NiClI (#160), two-dimensional crystal, 2 layers; MS2 (remark: doubtful); EA 4.1 eV
B1 calcium selenide (110), 8.3 Å film; r2SCAN; EA 2.2 eV; vs expt.: CaSe (Fm-3m): electron affinity 2.32 eV (temperature dependence of conductivity and thermionic emission)
ordered In0.5Ga0.5N (11-20) (#160), 5.1 Å film; PBE; EA 4.6 eV
magnesium silicon nitride (MgSiN2) (#160), (11-20) face, 7.7 Å film; PBEsol; EA 3.3 eV